Calculated properties

Measurements on AgZn (Pm-3m) find a volume of 15.72 Å³/atom (diffraction). According to revPBE, β′-AgZn (Pm-3m) has a volume of 16.6 Å³/atom.
At the GGA-PBEsol level, CePd2Si2 (I4/mmm) (-0.8% biaxial strain in the (001) plane) shows a volume of 16.9 Å³/atom.
At the PET-OMAD-S (machine-learned potential) level, Ca6AuMg (C2/m) shows a volume of 33.2 Å³/atom.
At the GGA-PBEsol level, VNbO4 (Pc) shows a volume of 10.8 Å³/atom.
At the MACE-MPA-0 (machine-learned potential) level, chalcopyrite CdGeAs2 (I-42d) shows a volume of 26.3 Å³/atom.
Measurements on Ba2LaNbO6 (C2/m) find a volume of 15.61 Å³/atom (300 K, diffraction). At the GGA-PBE level, Ba2LaNbO6 (C2/m) shows a volume of 16.5 Å³/atom.
According to PET-OMat-S+D3(BJ) (machine-learned potential), LuAlO3 (C2/m) has a volume of 11.2 Å³/atom.
Measurements on unstrained Te (P3121) find a volume of 34.00 Å³/atom (diffraction). At the DFT-LDA level, t-Te (+1.2% biaxial strain in the (0001) plane) shows a volume of 31.4 Å³/atom.
When ZnO (P63mc) is measured, the volume is 11.90 Å³/atom (293 K, diffraction). According to RPBE, ZnO (P42/mnm) has a volume of 13.5 Å³/atom.
In the lab, HfSiO4 (I41/amd) shows a volume of 10.73 Å³/atom (diffraction). According to MACE-MPA-0 (machine-learned potential), HfSiO4 (I4_1md) has a volume of 10.3 Å³/atom.
At the GGA-PBE level, InGa3P2Sb2 (R3m) shows a volume of 26.7 Å³/atom.
At the GGA-PBE level, HfTiO4 (I4_1md) (+2.25% biaxial strain in the (001) plane) shows a volume of 12.1 Å³/atom.